crystal  space group  system  functional  remark  result  measured
Y$_3$Ge$_2$Si$_2$  No. 12  -  PET-OMat-S (machine-learned potential)  -  shear modulus (VRH average) 41.98 GPa; Hill-averaged Young's modulus 107.0 GPa; Voigt-Reuss-Hill Poisson ratio ν$_{VRH}$ 0.275; longitudinal acoustic velocity (polycrystalline average) 5.093 km s⁻¹; polycrystalline transverse sound velocity 2.839 km s⁻¹; θ$_D$^el 339.4 K  -
Sn$_3$TiS$_7$Se  No. 160  Bi substituting for Sn (Bi$_{\mathrm{Sn}}$), 1/6 substitution  HSE06  doubtful  theoretical largest gap near E$_F$ 0.583 eV; net spin magnetisation per cell 0.000 Bohr magnetons; largest atomic spin magnetic moment 0.000 Bohr magnetons  -
PtRh$_3$  No. 139  neutral vacancy on the Rh sublattice (V$_{\mathrm{Rh}}$) (site 1 of 2), 32-atom host supercell, Pt-rich regime  MACE-MPA-0 (machine-learned potential)  -  E$_{form}$ 1.5 eV  -
CaO  P63/mmc  -  HSE06  -  theoretical band gap E$_g$ 4.6 eV  CaO (Fm-3m): band gap 7.0 eV
NaH$_2$S$_2$O$_4$  No. 5  As substituting for S (As$_{\mathrm{S}}$) (2-fold site), 1/8 substitution  HSE06  -  length of lattice vector a 15.61 angstrom; lattice constant b 6.389 angstrom; length of lattice vector c 5.399 angstrom; doped-site bond distance d$_{avg}$, averaged over the 2 nearest neighbours 2.259 angstrom; relative variation of the volume per atom 2.571 %  -
Zn$_8$TiMg$_3$  No. 156  In substituting for Mg (In$_{\mathrm{Mg}}$) (next to 4 Mg and 12 Zn), 1/9 substitution  PBEsol  -  density of states within about 0.4 eV of the Fermi energy 0.522 states/eV per atom  -
CdZn4S2Se3  Imm2  (100) surface, 3.9 Å film  r2SCAN  -  surface energy 0.4 J m-2  -
AgBO2  I-42d  P substituting for O, 1 in 16  r2SCAN+D3(BJ)  -  net spin magnetisation per cell 0.981 Bohr magnetons; largest atomic spin magnetic moment 0.147 Bohr magnetons  -
Al$_3$In$_2$P$_4$Sb  No. 8  -  HSE06  -  average volume per atom 24 Å³/atom  -
Ta$_{14}$SiGe  No. 65  -  r2SCAN  -  formation energy from the elements 0.0 eV/atom  -
ZnN$_2$H$_4$Te  No. 4  neutral vacancy on the H sublattice (V$_{\mathrm{H}}$) (site 3 of 4), simulation box of 32 atoms  HSE06  -  mean outward relaxation of the nearest neighbours around the defect 0.033 angstrom; maximum host-atom displacement 0.923 angstrom  -
ZnTa2O6  Imm2  -  MACE-MPA-0 (machine-learned potential)  -  formation energy from the elements -2.7 eV/atom  -
Fe2Pd6Cu  Fmmm  (100) surface, 5.8 Å film  HSE06  -  density of states within about 0.2 eV of the Fermi energy 0.339 states/eV per atom; largest atomic spin magnetic moment 3.824 Bohr magnetons  -
MgSrBa$_2$  No. 123  (1 1 0) surface, 12.2-Å-thick slab  r2SCAN  -  surface energy 0.4 J m-2  -
BiInPt$_5$  No. 123  neutral vacancy on the Pt sublattice (V$_{\mathrm{Pt}}$) (10-fold site), 28-atom host supercell, chemical potentials taken from the elemental phases  r2SCAN  -  E$_{form}$ 0.7 eV  -
AlLiSi  No. 216  -  r2SCAN  -  length of lattice vector a 5.918 angstrom  a = 5.93 Å (experimental value quoted from Pearson's Handbook)
Al$_5$NiLa$_3$  No. 189  Sn substituting for Al (Sn$_{\mathrm{Al}}$) (6-fold site), doped with 10% tin  HISS+SOC  -  density of states within about 0.4 eV of the Fermi energy 0.368 states/eV per atom  -
Cu$_2$YO$_4$  No. 15  As substituting for O (As$_{\mathrm{O}}$), 1/16 substitution  HSE12  -  density of states within about 0.4 eV of the Fermi energy 0.000 states/eV per atom; net spin magnetisation per cell 5 Bohr magnetons; largest atomic spin magnetic moment 0.751 Bohr magnetons  -
L-Mg$_2$NF  -  -  r2SCAN  -  length of lattice vector a 4.161 angstrom; length of lattice vector c 10.04 angstrom; volumetric mass density 3.118 g/cm^3; average nearest-neighbor distance 2.114 angstrom; shortest nearest-neighbor distance 2.114 angstrom  a = 4.186, c = 10.042 Å (diffraction), density 3.07 g/cm³ (tetragonal, X-ray density, powder X-ray diffraction)
CoPtGe4  R-3m  Ni substituting for Pt, 1 in 4  r2SCAN+rVV10  -  density of states within about 0.4 eV of the Fermi energy 0.290 states/eV per atom  -
ZnGa6SnN8  Pm  neutral Ga interstitial, 32-atom cell, from the pure elements  PET-OMat-S (machine-learned potential)  -  E$_{form}$ 5.2 eV  -
wolframite-type ferrous molybdate  No. 13  (1 1 0) surface, 10.7-Å-thick slab  SCAN+rVV10  doubtful  density of states within about 0.2 eV of the Fermi energy 0.421 states/eV per atom; spin polarisation near the Fermi level -60.36 %; largest atomic spin magnetic moment 3.899 Bohr magnetons  -
RhW  No. 123  -  r2SCAN  -  average volume per atom 15 Å³/atom  -
Y2CuS  P21/m  -  TM  -  density of states within about 0.4 eV of the Fermi energy 0.580 states/eV per atom  -
scheelite-type praseodymium orthoarsenate  -  (0 0 1) surface, 5.7-Å-thick slab  PBEsol  -  electron work function 4.7 eV  -
NbSiSb  No. 129  (1 0 0) surface, 5.4-Å-thick slab  PBEsol  -  theoretical band gap E$_g$ 0.0 eV  -
Ni$_4$CoFe$_5$  No. 83  (1 1 0) surface, 7.9-Å-thick slab  r2SCAN+rVV10  -  density of states within about 0.2 eV of the Fermi energy 0.778 states/eV per atom; spin polarisation near the Fermi level -57.92 %; largest atomic spin magnetic moment 3.252 Bohr magnetons  -
SrBa$_2$B$_2$O$_6$  No. 12  neutral interstitial Cu atom (Cu$_{\mathrm{i}}$), 33-atom host supercell, chemical potentials taken from the elemental phases  r2SCAN  -  E$_{form}$ 4.6 eV  -
Ti6ZnSn  P4/mmm  -  HSE06  -  theoretical band gap E$_g$ 0.0 eV  -
CoZrHf$_2$  No. 36  -  SevenNet-l3i5 (machine-learned potential)  -  shear modulus (VRH average) 24.10 GPa; Hill-averaged Young's modulus 67.54 GPa; Γ-point frequency of the computational cell's topmost phonon branch 175.6 cm-1; E$_{mix}$ (ref. Zr$_3$Co and Hf$_3$Co, both Cmcm) 2.294 meV/atom; Voigt-Reuss-Hill Poisson ratio ν$_{VRH}$ 0.401; longitudinal acoustic velocity (polycrystalline average) 3.674 km s⁻¹  -
MoZrCN  No. 143  Nb substituting for Zr (Nb$_{\mathrm{Zr}}$) (3-fold site), 1/9 substitution  PBEsol  -  substitution energy 0.3 eV  -
TcCs$_2$F$_6$  No. 164  (11$\bar{2}$0) surface, 12.4-Å-thick slab  HSE06  -  electron work function 4.5 eV  -